r2SCAN gives Li2CN2 (I4/mmm, No. 139) a K0 of 53 GPa.
r2SCAN+U gives LiCaMnV2(PO4)3 (Cc) a formation enthalpy of -2.62 eV per atom.
RPBE predicts that the (111) facet of Ni20Ga3B6 (Fm-3m, No. 225) has a RPBE Ead(COOH) of -0.77 eV, a RPBE Ead(HCOO) of -1.21 eV and a COOH adsorption energy minus HCOO adsorption energy using the RPBE functional of 0.44 eV.
PBEsol predicts that the (001) facet of Sc6Ta5Re3N16 (Amm2, No. 38) has an E_surf of 2.56 J/m².
LDA gives the (10-12) surface of Mo4Be3B5 (P63/mmc) an E_surf of 3.10 J/m².
r2SCAN gives RhSn11Ge3SbO32 (C2/m, No. 12) a formation enthalpy of -1.75 eV per atom.
r2SCAN predicts that the (10-1) facet of Sb2O(SO4)(TeO3) (P-1, No. 2) has an E_surf of 0.43 J/m².
the study of a defect (r2SCAN, against HSE06's band edges) gives a hydrogen interstitial in CuScS2 (C2/m, No. 12) a defect formation energy at mid-gap under the most favorable growth conditions of 1.69 eV.
PBEsol predicts that BaB4N5H (Pnma) has a V/N of 12.8 Å³/atom.
PBEsol gives ScCoGa (Pnma, No. 62) a V/N of 15.2 Å³/atom.
r2SCAN gives the (001) surface of W2SeS3 (Pnma) an IP of 5.48 eV.
r2SCAN predicts that Sc6MgN2 (P-3m1, No. 164) has a weighted surface energy γ̄ (Wulff shape) of 1.13 J/m², an area fraction of the dominant facet family in the Wulff shape of 35 %, a flatness of the Wulff polyhedron of 1.48, an elongation of the equilibrium morphology of 1, an ECS sphericity of 0.88 and a formation energy of a 5 nm nanoparticle of -0.784 eV per atom.
r2SCAN, harmonic gives TlYO2 (R-3m) a lowest optical phonon frequency ω_opt(Γ) in r2SCAN (< 0 if imaginary) of 26 1/cm, a frequency of the top phonon branch at Γ at the r2SCAN level, ignoring LO-TO splitting of 470 1/cm, a DFT (r2SCAN) frequency of the lowest-lying period-doubling lattice mode (imaginary taken as negative) of -42 1/cm, a frequency of the most unstable phonon mode from r2SCAN (negative, or 0 if all modes are stable) of -42 1/cm and a maximum phonon wavenumber at the r2SCAN level of 506 1/cm.
r2SCAN+rVV10 gives the (331) facet of Th2InSb (Fm-3m, No. 225) a WF of 3.75 eV.
r2SCAN gives the (211) surface of TiFe (Pm-3m) (no spin) an E_surf of 3.19 J/m².
r2SCAN predicts that LuZr2Pt3Sn2Bi (Imm2, No. 44) has a K0 of 129 GPa.
HSE06 gives Se8S (C2, No. 5) a calculated minimum direct band gap of 1.87 eV and a calculated band-gap energy (incl. SOC) of 1.68 eV.
r2SCAN gives Sn7Nb4O24 (C2/m) a V/N of 12.3 Å³/atom.
r2SCAN+rVV10 gives CsNi3In4 (R-3m) an area fraction of the dominant facet family in the Wulff shape of 81 %, a flatness of the Wulff polyhedron of 8.23 and an elongation of the equilibrium morphology of 1.
an optimally tuned hybrid (PBE-based, with a spin-orbit correction) gives chalcopyrite CuBSe2 a calculated energy difference ΔEg between the smallest direct and fundamental band gaps using the optimally tuned (OT) hybrid of 0.00 eV.
r2SCAN predicts that MgMoB4 (Pbam, No. 55) (remark: −1.26 eV on another face) has a r²SCAN ΔE_ads(H) of -0.93 eV.
r2SCAN+rVV10 gives ZnIn16Al14SiP32 (P1, No. 1) a crystal density of 3.79 g/cm3, an E_hull (compound itself excluded from the hull) of 7 meV atom⁻¹ and a cohesive energy per atom of 3.88 eV per atom.
HSE06 predicts that α-PbO2-type GeO2 has a V/N of 9.1 Å³/atom. Experimentally, GeO2 (P42/mnm) has a volume of 9.26 Å³/atom (diffraction).
r2SCAN predicts that Ta3Ga2B4 (Immm, No. 71) has a crystal density of 11.81 g/cm3, an E_hull (compound itself excluded from the hull) of 89 meV atom⁻¹, a cohesive energy per atom of 6.59 eV per atom and a density of states at the Fermi energy of 0.23 per eV per atom.
HSE06 gives LuCuZn2O4 (P-3m1, No. 164) a calculated VBM–CBM gap of 2.81 eV.
HSE06 gives Pb3Ga4O6(AsO4)2 (P321, No. 150) a calculated VBM–CBM gap of 4.05 eV.
r2SCAN, with faces that a learned potential relaxed and DFT didn't predicts that KB4P5 (P2221, No. 17) has a 5 nm particle formation energy from slabs optimized with a machine learning potential rather than DFT of -0.300 eV per atom.
G0W0 with spin-orbit coupling predicts that Rb3VSe4 (Pnma, No. 62) has a calculated VBM–CBM gap of 2.76 eV.
r2SCAN predicts that the (001) facet of Ac3SiS2 (Pmma, No. 51) has an E_surf of 0.55 J/m².
an optimally tuned hybrid (PBE-based) gives W2Si2SeS7 (Pc, No. 7) a tuned short-range Hartree–Fock exchange fraction of 6.3 % and a spread of the WF selected for tuning of 4.27 Å².
r2SCAN+rVV10 predicts that the (010) facet of Co2SnAs (P21/c, No. 14) has an E_surf of 1.55 J/m².
r2SCAN predicts that NaSc8(NH)(NH2)3F20 (Pm) has a V/N of 12.4 Å³/atom.